First-principles data

When a (110) film of PdAl2 intermetallic (around 15 Å in thickness) is calculated with GGA-PBEsol, the unit-cell edge length a is 4.163 angstrom, the b is 5.888 angstrom, the avg. NN distance r_NN is 2.521 angstrom and the thickness d from the bottommost to the topmost atom is 12.40 angstrom.

We ran r²SCAN on Sc substituting for Y in YIrGa (Pnma) (1 in 8) and found that its unit-cell edge length a is 6.784 angstrom, its b is 4.307 angstrom, its unit cell dimension c is 7.681 angstrom, its mean dopant-site bond length (CN = 16) is 3.198 angstrom and its relative change in volume per atom is -1.283 %.

We ran HSE06+D3 on LaH2Cl (R-3m, rhombohedral) and found that its mean atomic volume is 17 Å³/atom.

When CoCu intermetallic (R3m, rhombohedral) is calculated with GGA-PBEsol, the E_f is 0.1 eV/atom.

We ran GGA-PBEsol on a neutral In-on-P antisite (4-fold site) in In2BNP2 (P3m1) (24-atom cell) and found that its density of electronic states g(E) within roughly 0.4 eV on either side of the Fermi level is 0.164 states/eV per atom.

When the (110) surface plane of barium lanthanum rhodium oxide (Ba2LaRhO6) (Fm-3m, cubic) (12.0 Å thick layer) is calculated with GGA-PBEsol, the surface energy σ is 1.0 J/m^2.

We ran r2SCAN+rVV10 on cadmium zinc oxide (CdZnO2) (Pna21, orthorhombic) and found that its E_f is -1.4 eV/atom.

When a neutral missing Y atom (v_Y) (site 2 of 2) in yttrium nickel germanide (Y3Ni7Ge4) (C2/m, monoclinic) (supercell size: 28 atoms) is calculated with r²SCAN, the average outward breathing displacement of the defect's nearest neighbours is -0.039 angstrom and the largest displacement magnitude among host-lattice atoms is 0.212 angstrom.

We ran r2SCAN+SOC on the (110) surface plane of CuAuSn intermetallic (F-43m, cubic) (8.6 Å thick layer) and found that its surface energy σ is 0.8 J/m^2.

We ran PET-MAD-S 1.6 (machine-learned potential) on the (110) surface of CdPo (F-43m) (14.2 Å film) and found that its surface energy σ is 0.3 J/m^2.

We ran r²SCAN on titanium chromium phosphide (TiCrP) (P-62m, hexagonal) and found that its ρ is 5.734 g cm⁻³, its avg. NN distance r_NN is 2.395 angstrom, its unit-cell edge length a is 6.378 angstrom, its unit cell dimension c is 3.227 angstrom and its mean Ti–neighbor distance (11 nearest neighbors) is 2.654 angstrom. When TiCrP (P-62m) is measured, a = 6.4, c = 3.29 Å (diffraction).

When the (010) surface plane of Cd2HgS2Te (Imm2, orthorhombic) (12.9 Å thick layer) is calculated with HSE, the calculated smallest direct gap is 1.333 eV.